Calculations on neutral V(C) (site 1 of 6) in SnSi5C6 [Cm, no. 8] (36-site supercell) with PBE0@PBE yield a calculated maximum gap around the Fermi energy of 1.389 eV and a calculated energy gap between occupied and unoccupied states of 1.389 eV.

Calculations on neutral V(O) (site 2 of 6) in BaLaZnNbO6 [P1, no. 1] (40-site supercell) with HSE06 hybrid DFT yield a calculated maximum gap around the Fermi energy of 2.540 eV and a calculated energy gap between occupied and unoccupied states of 2.540 eV.

Calculations on Mo substituting for Ta (site 2 of 2) in SrTa4O11 [P6322] (1 in 8) with r2SCAN+D3(BJ)-ATM (remark: doubtful) yield a calculated maximum gap around the Fermi energy of 1.613 eV.

With HSE06 hybrid DFT, we obtain for Sn2Si3 [I-4m2, no. 119] a calculated maximum gap around the Fermi energy of 0.579 eV and a calculated energy gap between occupied and unoccupied states of 0.579 eV.

Calculations on MgScInS4 [Imma] with evGW0@PBEsol yield a calculated maximum gap around the Fermi energy of 2.098 eV and a calculated energy gap between occupied and unoccupied states of 2.098 eV.

Calculations on BiIO4 [Pca21, no. 29] with DFT-LDA yield a calculated maximum gap around the Fermi energy of 2.346 eV and a calculated energy gap between occupied and unoccupied states of 2.346 eV. When it is measured, the optical gap is 3.13 eV (orthorhombic, powder, 298 K, indirect, UV-vis diffuse reflectance).

Calculations on Te(S) in CdIn2S2Se2 [C2, no. 5] (on 1 of 10 sublattice sites) with r2SCAN50 yield a calculated maximum gap around the Fermi energy of 4.424 eV and a calculated energy gap between occupied and unoccupied states of 4.424 eV. In the lab, undoped CdIn2S2Se2 (phase not stated) shows a band gap of 1.95 eV (298 K).

With HSE06 hybrid DFT, we obtain for RuSi7Ge8 [P-4m2, no. 115] (far configuration) a calculated maximum gap around the Fermi energy of 0.584 eV and a calculated energy gap between occupied and unoccupied states of 0.584 eV.

Calculations on GaAl6PAs6 [R3m] with HSE06 hybrid DFT yield a calculated maximum gap around the Fermi energy of 2.139 eV and a calculated energy gap between occupied and unoccupied states of 2.139 eV.

Calculations on As(P) in RbKAuP [Ama2, no. 40] (on 1 of 8 sublattice sites) with LC-ωPBE yield a calculated maximum gap around the Fermi energy of 5.448 eV and a calculated energy gap between occupied and unoccupied states of 5.448 eV.

With r2SCAN+D3(BJ), we obtain for 4H-ZnS a calculated maximum gap around the Fermi energy of 2.744 eV and a calculated energy gap between occupied and unoccupied states of 2.744 eV. Measurements on it find a band gap of 3.85 eV (4H).

Calculations on Al4CO4 [Cmc21] with GW (G0W0@HSE06) yield a calculated maximum gap around the Fermi energy of 6.340 eV and a calculated energy gap between occupied and unoccupied states of 6.340 eV.

Calculations on Rb2CoSe2 [Ibam, no. 72] with HSE06 hybrid DFT (remark: not the ground state) yield a calculated maximum gap around the Fermi energy of 2.596 eV, a calculated energy gap between occupied and unoccupied states of 2.596 eV and a maximum site-projected spin moment of 2.614 μB.

Calculations on neutral H(i) in Sc4In3N7 [Imm2, no. 44] (28-site supercell) with optB88-vdW yield a calculated maximum gap around the Fermi energy of 1.125 eV and a calculated energy gap between occupied and unoccupied states of 0.000 eV.

With HSE06 hybrid DFT, we obtain for delafossite AgInO2 a calculated maximum gap around the Fermi energy of 1.699 eV and a calculated energy gap between occupied and unoccupied states of 1.699 eV. When it is measured, the optical gap is 1.9 eV (optical onset).

Calculations on rutile TiO2 [P42/mnm, no. 136] with DFT-LDA yield a calculated maximum gap around the Fermi energy of 1.715 eV and a calculated energy gap between occupied and unoccupied states of 1.715 eV. In the lab, it shows a band gap of 3.0 eV (rutile, direct).